{"compound": "ordered SrTi0.5Hf0.5O3", "space_group": "P4/mmm, #123", "method": "DFT (PBEsol)", "atomic volume [Å³/atom]": 13}
{"compound": "Zn3Mg3SSe5", "space_group": "Cm, #8", "system": "under biaxial strain of +2.25% in the (001) plane", "method": "HSE06@PBE", "computed bandgap [eV]": 2.4}
{"compound": "Mg2SrN2", "space_group": "P-3m1, #164", "system": "under biaxial strain of -3.6% in the (0001) plane", "method": "DFT (PBE)", "remark": "without LO-TO splitting", "highest optical phonon frequency at Γ [cm⁻¹]": 494}
{"compound": "SnHfSr2O6", "space_group": "I4/m, #87", "method": "DFT-LDA", "enthalpy of formation [eV/atom]": -3.3}
{"compound": "RuTiSr2O6", "space_group": "P4/mmm, #123", "system": "external pressure of 4.5 GPa", "method": "PET-OMat-S (machine-learned potential)", "atomic volume [Å³/atom]": 12}
{"compound": "MoIr", "space_group": "P-3m1", "method": "DFT (PBE)", "density of electronic states g(E) within roughly 0.2 eV on either side of the Fermi level [states/eV per atom]": 0.794, "average vF [10⁵ m/s]": 4.854}
{"compound": "BaMnO3", "space_group": "P63cm", "system": "+1% uniaxial strain along [0001], other dimensions held", "measured": "BaMnO3 (P63cm): ordered moment = 1.31 μB (for Mn, at 1.7 K, by neutron diffraction, on a powder)", "method": "DFT (PBE)", "highest spin moment of any atom [μ_B]": 2.671}
{"compound": "AgNb", "space_group": "P6_3/mmc, #194", "system": "keeping the NbCu lattice", "method": "DFT (PBEsol)", "average vF [10⁵ m/s]": 3.062}
{"compound": "ordered Ga0.5Al0.5As0.5Sb0.5", "space_group": "R3m, #160", "system": "under biaxial strain of +1.5% in the (0001) plane", "method": "PET-MAD-S 1.6 (machine-learned potential)", "atomic volume [Å³/atom]": 26}
{"compound": "Bi2Sr3O8", "space_group": "R-3m, #166", "method": "WC", "remark": "doubtful", "hole effective mass (harmonic mean over directions) [m0]": 2.654}
{"compound": "InAgPdTi", "space_group": "F-43m, #216", "method": "PET-MAD-S 1.6 (machine-learned potential)", "atomic volume [Å³/atom]": 17}
{"compound": "In2GeSiO7", "space_group": "Cm, #8", "method": "DFT (PBE)", "electron band mass [m0]": 0.29}
{"compound": "InGaS2", "space_group": "R3m", "method": "PBEsol+D3(BJ)", "electron band mass [m0]": 0.15}
{"compound": "aluminum antimonide (AlSb)", "system": "under biaxial strain of -1.5% in the (001) plane", "measured": "unstrained AlSb (F-43m): hole mass = 0.4 m_e", "method": "r2SCAN+rVV10", "hole effective mass (harmonic mean over directions) [m0]": 0.203, "strain-induced change in total energy [meV/atom]": 3.715, "⟨σ∥⟩ (tension positive) [GPa]": -1.381}
{"compound": "Mg2YVO6", "space_group": "Cc", "method": "DFT (PBE)", "atomic volume [Å³/atom]": 13}
{"compound": "CoNaP2O7", "space_group": "C2, #5", "method": "PBE+U", "net magnetic moment μ [μB per atom]": 0.0}